Calculated properties

Crystal, Symmetry, System, observed, Functional, Remark, Calculated band gap [eV]
monoclinic KLiSnS2, C2/m, -, -, DD-RSH-CAM, -, 3.05
monoclinic GaB3Sb2As2, Cm, -1% uniaxial strain along [010], -, LC-ωPBE, -, 4.91
AuAsTe4, C2/m, -1.5% uniaxial strain along [100], -, hybrid DFT (HSE06), -, 0.00
monoclinic HgCd2Se3, Cc, -, -, r2SCAN+SOC, -, 0.34
hexagonal HgO, -, -, HgO (Pnma): band gap = 2.2 eV (at an unstated temperature), HSE12s, -, 2.65
BeNaAgSiSe4, I-4, -2.4% uniaxial strain along [110], -, hybrid DFT (HSE06), -, 2.64
rhombohedral BeCd3S2Se2, R3m, -, -, DSH, -, 2.45
hexagonal Mg3Cu2Ag3, P-62m, on the lattice of Mg3Pd2Ag3, -, LDA (VWN), -, 0.00
NiAs-type ScTe, -, -1% biaxial strain in the (11-20) plane, -, hybrid DFT (HSE06), -, 0.00
tetragonal BaRh2GeP, I4mm, -, -, r2SCAN+rVV10, -, 0.00
trigonal Rh2In2Sn, P-3m1, -3% biaxial strain in the (0001) plane, -, mBEEF, -, 0.00
3R-InCuO2, -, -, -, mBJ, -, 0.66
Gd2Si2O7, C2/m, -, -, DD-RSH-CAM, -, 8.17
MgZn2O3, Immm, -, "MgZn2O3 (alloy, P63mc): band gap = 3.99 eV (film, optical transmission)", DFT (LDA), -, 1.70
monoclinic Ag2ZnSiO4, Pc, +1% uniaxial strain along [001], -, hybrid DFT (HSE06), -, 2.23
cubic Mg6Tl2N, Fm-3m, -, -, DFT (r2SCAN), -, 0.00
Ca2YMg3, P4/mmm, -, -, hybrid DFT (HSE06), -, 0.00
Sc5Ga3N8, P4mm, on the lattice of Sc5Al3N8, -, hybrid DFT (HSE06), -, 1.38
monoclinic Cu2In2SeSTe2, C2, -, -, hybrid DFT (HSE06), -, 0.90
TiTaSi, I4/mmm, -, -, TM, -, 0.00
monoclinic PtCl3I, C2/m, +1.2% biaxial strain in the (001) plane, -, rVV10, -, 0.33
ZrMoSi4C6, Pmm2, -, -, DFT (LDA), -, 0.00
trigonal KCu3Se2, P-3m1, -, -, DFT (r2SCAN), doubtful: two programs disagree under PBEsol, 1.35
rhombohedral ZnVN2, R-3m, -, -, DFT (r2SCAN), -, 0.00